Mn(SCN)2 (C2/m): calculated and measured properties

Band gap
- calculated, r2SCAN+rVV10: 2.19 eV
- calculated, hybrid DFT (HSE06): 3.70 eV
- lab: 4.2 eV (powder, diffuse reflectance)